Computed values

ScIrPdIn (I-4m2) was studied in LDA, where its theoretical energy band gap equals 0.00 eV.
Within GLLB-SC, HfSi3C4 (Amm2) is found to have a theoretical energy band gap of 2.14 eV.
Ba2SrPbSe4 (P2/m) (+1.5% (001) biaxial strain) was studied in WC, where its theoretical energy band gap equals 2.10 eV.
AgSnGaF6 (P312) (ε_biax = -3% in the (11-20) plane, all other strains zero) was studied in HSE06, where its theoretical energy band gap equals 3.96 eV.
AlBNP (Pmc2_1) (ε_biax = +3% in the (001) plane, all other strains zero) was studied in HSE12s, where its theoretical energy band gap equals 1.29 eV.
Zn3Se2Te (Pmm2) was studied in evGW@r²SCAN, where its theoretical energy band gap equals 2.45 eV.
orthorhombic bismuth trisulfide was studied in vdW-DF-cx, where its theoretical energy band gap equals 1.33 eV. Experiment gives Bi2S3 (Pnma) a band gap of 1.3 eV (orthorhombic).
Within HSE06, ZnGeN2 (zinc germanium nitride) (R-3m) (+2% (10-10) biaxial strain) is found to have a theoretical energy band gap of 1.73 eV. When unstrained ZnGeN2 (Pna21) is measured, the band gap is 3.2 eV.
Within M06-SX, NaInS2 (R3m) (at the lattice parameters of NaScS2) is found to have a theoretical energy band gap of 3.03 eV. Measurements on unstrained NaInS2 (R-3m) find a band gap of 2.3 eV.
Na2CaSnSTe3 (Cm) (ε_biax = +3% in the (100) plane, all other strains zero) was studied in r2SCAN, where its theoretical energy band gap equals 1.26 eV.
Pb2CdSe2Te (P3m1) was studied in HSE06, where its theoretical energy band gap equals 0.74 eV.
V3Ge (P4/mmm) was studied in HISS, where its theoretical energy band gap equals 0.00 eV. In the lab, V3Ge (Pm-3n) shows a band gap of 0 eV (a metal, no gap).
Rb2LiAlF6 (P-3m1) was studied in HSE06, where its theoretical energy band gap equals 9.13 eV.
CoN (F-43m) (at 9 GPa) was studied in PBEsol, where its theoretical energy band gap equals 0.00 eV.
Ta2Nb2AsN3 (Pmm2) (-1.6% (001) biaxial strain) was studied in HSE06, where its theoretical energy band gap equals 0.30 eV.
Within HSE06, pyrochlore Lu2Ti2O7 (Fd-3m) (+1% uniaxial strain along [001]) is found to have a theoretical energy band gap of 4.30 eV.